{"compound": "rock-salt CaS", "space_group": "Fm-3m", "method": "r2SCAN+rVV10", "density ρ [g cm⁻³]": 2.62, "formation energy with respect to competing phases [meV per atom]": -400, "cohesive energy [eV/atom]": 5.13, "lab value": "density = 2.59 g/cm³ (oldhamite, calculated from X-ray cell), cohesive energy = 228 kcal/mol, or 4.94 eV per atom (298 K)"}
{"compound": "Mg3MoN4", "space_group": "Pmn21", "system": "(010) surface", "method": "r²SCAN", "IP [eV]": 4.8}
{"compound": "MgHfO3", "space_group": "R3c", "method": "BSE on r2SCAN", "O K-edge linear dichroism [Mb]": 0.81, "Bethe-Salpeter exciton binding energy E_b of the first O 1s absorption peak [eV]": 1.7}
{"compound": "Fe4NiZnO8", "space_group": "F-43m", "method": "r2SCAN+U", "magnetic moment per atom [μ_B/atom]": 1.3, "lab value": "Zn0.5Ni0.5Fe2O4 (alloy, spinel, Fd-3m): saturation moment per atom = 0.714 μB (low temperature)"}
{"compound": "Ni7Ta3", "space_group": "P-1", "system": "(10-1)-oriented surface, no spin", "method": "r2SCAN+rVV10", "work function φ [eV]": 4.7}
{"compound": "LaSnSbO6", "space_group": "P312", "method": "Boltzmann equation in r2SCAN", "off-diagonal share of the lattice thermal conductivity at 300 K from r2SCAN Boltzmann transport [%]": 2.14, "κ_L,max/κ_L,min at 300 K (r2SCAN, BTE)": 1.47, "minimum over directions of the lattice thermal conductivity κ_l at 300 K from r2SCAN Boltzmann transport [W/(m K)]": 6.40, "r2SCAN Boltzmann-equation mean phonon linewidth relative to frequency at 300 K [%]": 1.04, "r2SCAN direction-averaged lattice thermal conductivity κ_L at 300 K [W/(m K)]": 8.41}
{"compound": "In2Bi2Te5", "space_group": "P-3m1", "system": "(0001)-oriented surface", "method": "r2SCAN+rVV10", "work function φ [eV]": 4.6}
{"compound": "GaY6Si2", "space_group": "P-62m", "method": "GGA-PBEsol", "E_f [eV/atom]": -0.5}
{"compound": "Nb2NiO6", "space_group": "Pbcn", "method": "r2SCAN+U", "bulk modulus K [GPa]": 166}
{"compound": "MgHgCd2S4", "space_group": "Pmn21", "method": "r2SCAN+rVV10", "density ρ [g cm⁻³]": 4.90, "formation energy with respect to competing phases [meV per atom]": 27, "cohesive energy [eV/atom]": 3.04}
{"compound": "IrMg3O6", "space_group": "R-3", "method": "Boltzmann equation in r2SCAN", "remark": "without scattering by spins", "κ_L,max/κ_L,min at 300 K (r2SCAN, BTE)": 1.09, "minimum over directions of the lattice thermal conductivity κ_l at 300 K from r2SCAN Boltzmann transport [W/(m K)]": 5.12, "Tr(κ_L)/3 at 300 K from DFT (r2SCAN) and the Boltzmann transport equation [W/(m K)]": 5.43}
{"compound": "La2TeI2", "space_group": "R-3m", "method": "r2SCAN+rVV10, harmonic", "lowest cell-doubling phonon frequency (r2SCAN, negative if imaginary) [cm-1]": 14, "r2SCAN wavenumber of the highest optical mode at Γ excluding the non-analytical term [cm-1]": 165, "min ω_opt(Γ) (r2SCAN, < 0 if imaginary) [cm-1]": 55, "average phonon frequency ⟨ω⟩ calculated with r2SCAN [cm-1]": 93, "r2SCAN-calculated energy of zero-point motion [meV per atom]": 17.3, "ratio of upper to lower edge energy of the lowest-energy phonon gap with the r2SCAN meta-GGA (taken as 1 if gapless)": 1.16}
{"compound": "Ta3ZrC4", "space_group": "R-3m", "system": "spin-orbit: if heavy", "method": "Ziman's formula (on r2SCAN's electron-phonon coupling, with PBEsol's spin-orbit correction)", "temperature coefficient of the phonon-limited resistivity at 300 K (r2SCAN, with any spin-orbit correction) [% per K]": 0.408}
{"compound": "pyrite-type CdS2", "space_group": "Pa-3", "method": "r2SCAN+rVV10", "E_f [eV/atom]": -0.5}
{"compound": "kotulskite (PdTe)", "method": "r2SCAN+rVV10, from the Fermi surface", "average plasma frequency [eV]": 5.58}
{"compound": "Sc3YS6", "space_group": "P21/m", "method": "r2SCAN's bands fitted to HSE06's (with spin-orbit coupling)", "HSE06+SOC band gap of the bands used [eV]": 1.52}
{"compound": "ThSiO4", "space_group": "I41/amd", "system": "(310)-oriented surface", "method": "r2SCAN+rVV10", "E_surf [J/m^2]": 1.3}
{"compound": "InZnAgSe3", "space_group": "I-42d", "system": "start: r²SCAN, carriers: electrons", "method": "G0W0@r2SCAN, with spin-orbit coupling where it matters, at 300 K", "G0W0 electron density-of-states effective mass [m₀]": 0.11}
{"compound": "CuHo2KSe4", "space_group": "Cmcm", "method": "r²SCAN", "cell volume per atom [Å³ per atom]": 25, "lab value": "volume = 25.16 Å³/atom (diffraction)"}
{"compound": "Hf3N", "space_group": "P6322", "method": "the Boltzmann equation for a metal (on r2SCAN's electron-phonon coupling, with PBEsol's spin-orbit correction)", "electron mean free path at 300 K [nm]": 7.0, "ρ_ph(300 K) [μΩ-cm]": 72.74, "r2SCAN resistivity of a square wire of width 8 nm at 300 K, including any spin-orbit correction [μΩ-cm]": 61.8, "r2SCAN Drude scattering time τ of electrons at 300 K, including any SOC correction [fs]": 16.7, "ratio of worst-direction to best-direction resistivity in r2SCAN, after any SOC correction": 3.17, "r2SCAN electron-phonon resistivity at 300 K in the lowest-resistivity direction, including any SOC correction [μΩ-cm]": 39.53}
{"compound": "InNaGeSe4", "space_group": "I-4", "method": "HSE06 with spin-orbit coupling, on the junction's k-mesh", "computed energy gap E_g of the crystal forming the junction (spin-orbit interaction included) [eV]": 2.59}
{"compound": "KNOF2", "space_group": "Pnma", "method": "r2SCAN+rVV10", "E_f [eV/atom]": -1.5}
{"compound": "Cd5Ag5Sr2", "space_group": "Cmmm", "method": "r²SCAN", "magnetic moment per atom [μ_B/atom]": 0.0}
{"compound": "NaGaGe2O6", "space_group": "C2/c", "method": "HSE", "E_f [eV/atom]": -1.8}
{"compound": "Nb4NiSi", "space_group": "P4/mcc", "system": "(332) surface, no spin", "method": "r²SCAN", "work function φ [eV]": 4.2}
{"compound": "Hf3ZrO", "space_group": "Cm", "method": "r²SCAN", "ξ_0 (clean limit, r2SCAN) [nm]": 424, "clean-limit London penetration depth (r2SCAN) [nm]": 99, "electron–phonon coupling constant times mean square phonon energy [meV²]": 144, "r2SCAN logarithmically averaged phonon energy ħω_log [meV]": 13.6}
{"compound": "IrSr3O6", "space_group": "P21/c", "method": "r2SCAN, with HSE06's ε∞", "static relative permittivity": 16}
{"compound": "Al8Cu4Ca", "space_group": "I4/mmm", "method": "phonons alone in r2SCAN, at 300 K", "electronic mean free path ℓ at T = 300 K calculated with r²SCAN [nm]": 20.3}
{"compound": "NbO(AsO4)", "space_group": "P4/nmm", "method": "r²SCAN", "TDDFT reflectance at 58.4 nm [%]": 7.2, "TDDFT reflectance at 30.4 nm [%]": 1.01, "TD-DFT optical penetration depth δ_p at λ = 58.4 nm [nm]": 9.0, "TD-DFT optical penetration depth δ_p at λ = 30.4 nm [nm]": 13.2}
{"compound": "Zn2CdSe3", "space_group": "Cc", "method": "r²SCAN", "ion-clamped dielectric constant (r²SCAN)": 6.49}
{"compound": "Sc3PS2", "space_group": "Immm", "method": "r2SCAN with the coupling to phonons", "r2SCAN electronic specific heat coefficient γ, including any spin-orbit correction [mJ/(mol K²)]": 8.42}
{"compound": "KYTe2O6", "space_group": "Pnma", "system": "temperature: 300, mass of: K, mass: 85.5", "method": "Boltzmann equation in r2SCAN, with K's mass set to 85.5", "Tr(κ_ph)/3 at T = 300 K from the phonon Boltzmann equation at the r2SCAN level, with one atomic species assigned a different mass [W/(m K)]": 0.84, "maximum directional κ_L at 300 K from the r2SCAN phonon Boltzmann transport equation with one element's mass modified [W/(m K)]": 1.25, "κ_lat along the lowest-conductivity axis (T = 300 K, BTE, r²SCAN, mass of one atomic species changed) [W/(m K)]": 0.60, "ratio of maximum to minimum directional lattice thermal conductivity at 300 K from the Boltzmann transport equation with r2SCAN and an altered atomic mass for one element": 2.07, "direction-averaged κ_L at 300 K without isotope scattering (r2SCAN phonon BTE, modified atomic mass for one element) [W/(m K)]": 0.85, "average phonon linewidth-to-frequency ratio at 300 K from the r2SCAN Boltzmann transport equation with the mass of one element modified [%]": 7.51}